| Compound | Space group | Case | Theory | Result | lab value |
|---|---|---|---|---|---|
| alpha-Ti | P63/mmc | - | PBEsol | D(E) averaged from about 0.2 eV below to about 0.2 eV above E_F 1.066 states/eV per atom; Fermi velocity averaged over the Fermi surface 2.748 10⁵ m/s; VRH shear modulus G 45.26 GPa; E_VRH 120.5 GPa; second-order elastic constant C11 180.0 GPa; second-order elastic constant C12 92.88 GPa | shear modulus 43.8 GPa (293 K), Young's modulus 110 GPa (approximate), C11 162.4 GPa (single crystal, 300 K), C12 92 GPa (α, hexagonal close-packed, single crystal, 298 K, adiabatic) |
| RhNiAl2 | P4/mmm, #123 | - | PBEsol | unit-cell edge length a 2.930 Å; cell length c 5.811 Å; crystal density 7.173 g cm⁻³; mean NN distance 2.513 Å; shortest Al nearest-neighbour distance 2.495 Å; distance from Al to its farthest first-shell neighbor 3.030 Å | - |
| ordered GaSb0.25As0.75 | P-43m, #215 | - | GFN1-xTB (tight binding) | calculated Vickers hardness (empirical relation) 3.806 GPa; longitudinal wave speed c_L in a polycrystal 4.205 km s⁻¹; shear sound speed (polycrystalline) 2.218 km s⁻¹; Debye characteristic temperature from elastic data 251.4 K | - |
| GaN | P63/mmc | at 1.5 GPa | GW (G0W0@PBEsol) | theoretical band-gap energy 2.44 eV | GaN (wurtzite, P63mc) at ambient pressure: band gap 3.4 eV (at Γ) |
| MnIr6Ni5 | P4/mmm | - | PBE | net spin moment 0.09 Bohr magnetons per atom | - |
| YLuSi2O7 | C2 | - | PBEsol | directionally averaged hole effective mass (harmonic mean) 2.529 m_e; VRH shear modulus G 63.55 GPa; E_VRH 167.2 GPa | - |
| WMo2 | P-3m1 | +1% biaxial strain in the (0001) plane | optB88-vdW | volume 16.2 Å3/atom | - |
| VNbC2 | P-6m2, #187 | -2% isotropic strain within the (0001) plane | LDA | D(E) averaged from about 0.2 eV below to about 0.2 eV above E_F 0.559 states/eV per atom; Fermi velocity averaged over the Fermi surface 3.692 10⁵ m/s | - |